Calculated properties

Al2S3 in I41/amd, Hf atom occupying an Al lattice site (HfAl); the study of a defect in HSE06 (with r²SCAN's lattice and size correction); defect's deepest level by HSE06, from the nearer band edge 0.42 eV; Hf's donor level below the conduction-band bottom, by HSE06 0.42 eV
PtAl7F24 in P-1; DFT-r2SCAN; volume 11.8 Å³ per atom
Pt3Ag in Cmmm; DFT-r2SCAN; bulk modulus 226 GPa
RhTi4Te10 in C2/m; r²SCAN+rVV10; shear modulus 17 GPa; Young's modulus 44 GPa
RuSbI in P213; DFT-HSE06; calculated least direct gap 1.29 eV
(112)-oriented TaWMoAl surface in Pmmm; DFT-r2SCAN; work function 4.20 eV
(010)-oriented ordered Ba1.5Sr0.5Ge surface in Pmc21; DFT-r2SCAN; adsorption energy of whole NH3 in r2SCAN -0.58 eV
NaBa4Y3H6O6 in P21/c; r²SCAN+U, at the ground state's structure; estimated depth of Ce³⁺'s 5d level below the conduction band 1.11 eV
Pb3TaF11 in Fmmm; r²SCAN+rVV10; calculated band gap 4.37 eV
Sc2VO4(PO4) in I-4m2; DFT-r2SCAN; shear modulus 69 GPa; Young's modulus 182 GPa
ordered Ba1.5Sr0.5C3 in P21; DFT-HSE06; calculated band gap 1.42 eV
ZrGeSi in Cmcm; DFT-r2SCAN; shear modulus 90 GPa; Young's modulus 218 GPa
NiAl2Se in R-3m; DFT-r2SCAN; shear modulus 20 GPa; Young's modulus 53 GPa
CuGeO3 in R-3; r²SCAN+U; volume 17.1 Å³ per atom; vs experiment: CuGeO3 (Pmma): volume = 11.98 Å³/atom (diffraction)
In23TcAs7Te24Se in Cm; r²SCAN+rVV10; largest atomic moment 3.25 μB; magnetisation 0.00 T; lead of parallel spins over the best other order -4 meV per magnetic atom
CF2 in Pnma; DFT-HSE06; calculated band gap 6.92 eV
K3TlNbO3F3 in Amm2; r²SCAN+rVV10; volume 17.1 Å³ per atom
TiSn2O4 in P42/mbc; DFT-HSE06; calculated least direct gap 2.00 eV; vs experiment: band gap = 1.5 eV (powder, surface photovoltage spectroscopy)
Si2ON2 in Cmc21; DFT-r2SCAN; density 2.80 g/cm³; energy above competing phases -26 meV/atom; cohesive energy 6.18 eV/atom; vs experiment: density = 2.84 g/cm³ (sinoite, calculated density)
SrRuSi in P4/nmm; DFT-PBEsol; magnetic moment 0.00 μB per atom
Zn2SiS4 in C2221; DFT-r2SCAN; energy above competing phases 62 meV/atom
Zr4AlPb2N2 in R3m; DFT-r2SCAN; density 7.86 g/cm³; energy above competing phases 96 meV/atom; cohesive energy 5.61 eV/atom; states at Fermi level 0.39 per eV per atom
TaVO4 in P-421m, (110) surface; r²SCAN+rVV10; surface energy 1.21 J/m²
Al5GeP4 in I-4m2, (118) surface; DFT-PBEsol; surface energy 0.95 J/m²
(01-12)-oriented Ag3CrF6 surface in R-3; DFT-r2SCAN; adsorption energy of whole H2 in r2SCAN -0.13 eV
Ba2ZnO3 in Imm2, (010) surface; DFT-r2SCAN; surface energy 0.47 J/m²
Ag15Hg(AsO4)(SO4)3Te4 in R3, neutral vacancy on the Ag sublattice (VAg), Ag-rich; DFT-r2SCAN; formation energy 0.96 eV
Er3Rh2Ge2Si in Cmcm; DFT-r2SCAN; volume 19.2 Å³ per atom
Mg3Sn3O6N2 in R-3m, (01-15) surface; DFT-r2SCAN; surface energy 1.58 J/m²
V15IrB16 in Pmm2; DFT-r2SCAN; formation energy -0.86 eV per atom
Nb7V8AsO32 in P1; r²SCAN+U; formation energy -2.68 eV per atom
W3Ge in P4/mmm; DFT-r2SCAN; formation energy 0.06 eV per atom